MnFe5PtNi [#38] was studied in r2SCAN, where its DOS within ~0.2 eV of EF equals 0.476 states/eV per atom, its spin polarization near the Fermi level equals -41.02 % and its largest single-site spin moment (m_max) equals 3.452 Bohr magnetons.
In the lab, unstrained HgS (F-43m) shows a volume of 25.05 Å³/atom (diffraction). beta-mercury sulfide [#216] (ε_[111] = -3.6%, uniaxial) was studied in r2SCAN, where its cell volume per atom equals 26 Å3/atom.
Within HSE06, Ti2V2C3N [R-3m] is found to have a cell volume per atom of 9 Å3/atom.
Within HSE06, Sc2SbAs [R-3m] is found to have a calculated VBM–CBM gap of 0.0 eV.